PBEsol+D3(BJ) gives monoclinic Sn₂SSe₃ [Pm, No. 6] (remark: doubtful: it includes the strain energy of another functional's geometry) an energy of formation of -0.45 eV per atom.
PBE0 gives orthorhombic zinc cadmium arsenide ZnCdAs₄ [F222, No. 22] (remark: doubtful: it includes the strain energy of another functional's geometry) an energy of mixing from CdAs2 and ZnAs2 in the I4122 structure of -2.262 meV/atom.
rev-vdW-DF2 predicts that trigonal SiGe [P3m1, No. 156] (remark: doubtful: it includes the strain energy of another functional's geometry) has an energy of formation of 0.03 eV per atom.
DFT (PBE) predicts that rhombohedral aluminum indium gallium oxide AlIn₂GaO₆ [R3, No. 146] has a static permittivity of 14.9.
DFT-LDA predicts that the (010) orthorhombic nickel gallium arsenide Ni₂GaAs surface [Pmn2₁, No. 31] (film thickness 10.9 Å) (remark: doubtful) has a density of states at the Fermi level of 0.420 states/eV per atom.
r2SCAN meta-GGA predicts that a neutral interstitial boron atom in hexagonal Be-Zr compound Be₅Zr [P6/mmm, No. 191] (54 atoms per supercell) has a largest shift of a host atom of 0.720 Å.
PBE+D3(BJ) gives a sheet of 1T-hafnium(IV) selenide (4-layer-thick film) a mean distance to the nearest neighbour of 2.668 Å, a height between the outermost atoms of 21.41 Å and a mean spacing of the layers of 6.081 Å.
DFT-LDA predicts that a germanium-on-indium substitution (site 5 of 6) in monoclinic In₆Al₂N₇As [Cm, No. 8] (substituted fraction x = 1/12) has a density of states within about 0.4 eV of the Fermi level of 0.113 states/eV per atom.
optB88-vdW predicts that neutral interstitial antimony in trigonal HgGeSb₂Te₅ [P3m1, No. 156] (36 atoms per supercell) has a calculated gap between filled and empty levels of 0.000 eV.
WC gives a neutral Zr vacancy in ZrMoN2 [P-6m2] (36-atom cell) a density of states within about 0.4 eV of the Fermi level of 0.291 states/eV per atom.
SCAN predicts that a sheet of rhombohedral BiSbSe₂Te [R3m, No. 160] (1-layer) has an electron affinity of 4.73 eV.
DFT (PBEsol) gives tetragonal scheelite bismuth orthovanadate [I4₁/a, No. 88] a volume of 12.6 Å³ per atom. Measurements on BiVO4 (Pbcn) find a volume of 13.46 Å³/atom (diffraction).
WC predicts that a (100) film of tungsten molybdenum silicide WMoSi₄ (~8 Å thick ({001} of the parent tetragonal lattice)) has a work function of 4.59 eV.
r2SCAN meta-GGA predicts that a neutral lead monovacancy in hexagonal Na-Mg-Pb compound Na₂MgPb [P6₃/mmc, No. 194] (relative to the pure elements, supercell of 32 atoms) has a defect formation energy of 2.63 eV.
DFT (PBE) gives the (11-20) surface of AgAl [R-3m] (4.4 Å film) a density of states within about 0.2 eV of the Fermi level of 0.707 states/eV per atom.
DFT (PBEsol) predicts that ScS [Immm] has a volume of 17.1 Å³ per atom. As measured, ScS (Fm-3m) has a volume of 17.23 Å³/atom (diffraction).